Computed values

Q: What does r²SCAN+D3(BJ) give for MoSeTe (R3m, No. 160)?
A: The lattice parameter along the a axis is 3.423 Å and the cell parameter along the c axis is 20.27 Å.

Q: What does DFT-PBEsol give for Au3In (Pmmn)?
A: The lattice parameter along the a axis is 4.701 Å, the unit cell dimension b is 5.909 Å, the cell parameter along the c axis is 5.153 Å, the density is 16.37 g cm⁻³, the avg. NN distance r_NN is 2.902 Å and the separation of the closest pair of atoms is 2.899 Å.
As measured, Au3In (Pmmn) has a = 4.746, b = 5.864, c = 5.168 Å (X-ray diffraction, on the paper's own axes).

Task: estimate the DFT-PBE result for Se substituting for Br in Ti2PBr (P-6m2) (under +2% of biaxial strain in the (0001) plane (on the ordered crystal's own axes), 25% Se).
Answer: lattice parameter along the a axis 3.415 Å, cell parameter along the c axis 6.838 Å, average distance from the dopant site to its 6 nearest neighbors 2.691 Å and volumetric strain based on volume per atom -2.030 %

Task: estimate the DFT-PBEsol result for the Si_{In} defect (next to 4 N) in AlIn5N4As2 (Cm, No. 8) (1 in 15).
Answer: lattice parameter along the a axis 6.380 Å, unit cell dimension b 11.21 Å, cell parameter along the c axis 6.358 Å, average distance from the dopant site to its 4 nearest neighbors 1.857 Å and volumetric strain based on volume per atom -2.391 %

Q: What does DFT-PBEsol give for a film, in (001) orientation, of NbTa2Ge4Si2 (about 13 Å thick (on the ordered crystal's own axes))?
A: The lattice parameter along the a axis is 4.888 Å, the unit cell dimension b is 8.459 Å, the avg. NN distance r_NN is 2.610 Å and the vertical distance between the top and bottom atoms is 11.43 Å.

Task: estimate the DFT-PBE result for Sb substituting for Si in willemite-II Si3N4 (I-43d) (8.33% Sb).
Answer: lattice parameter along the a axis 6.601 Å, average distance from the dopant site to its 4 nearest neighbors 2.102 Å and volumetric strain based on volume per atom 5.293 %

Q: What does DFT-PBEsol give for Si4Ge3Sn (Cm, No. 8)?
A: The lattice parameter along the a axis is 14.80 Å, the unit cell dimension b is 3.987 Å and the cell parameter along the c axis is 6.884 Å.

Q: What does DFT-PBE give for chalcostibite copper antimony disulfide?
A: The lattice parameter along the a axis is 6.134 Å, the unit cell dimension b is 3.833 Å and the cell parameter along the c axis is 14.49 Å.
In the lab, it shows a = 6.018, b = 3.796, c = 14.495 Å (diffraction, on the paper's own axes).

Task: estimate the DFT-PBEsol result for AlGa2N2As (P3m1, No. 156).
Answer: lattice parameter along the a axis 3.348 Å and cell parameter along the c axis 8.735 Å

Task: estimate the DFT-PBEsol result for In3GaSb4 (Amm2, No. 38).
Answer: lattice parameter along the a axis 4.540 Å, unit cell dimension b 9.090 Å and cell parameter along the c axis 12.84 Å

Task: estimate the DFT-PBEsol result for the Si_{Al} defect in CuPt-ordered AlGaAs2 (1 in 7).
Answer: lattice parameter along the a axis 4.008 Å, average distance from the dopant site to its 4 nearest neighbors 2.400 Å and volumetric strain based on volume per atom -0.046 %

Task: estimate the DFT-PBEsol result for In2Al5AsSb6 (P1).
Answer: lattice parameter along the a axis 4.379 Å, unit cell dimension b 9.761 Å and cell parameter along the c axis 10.70 Å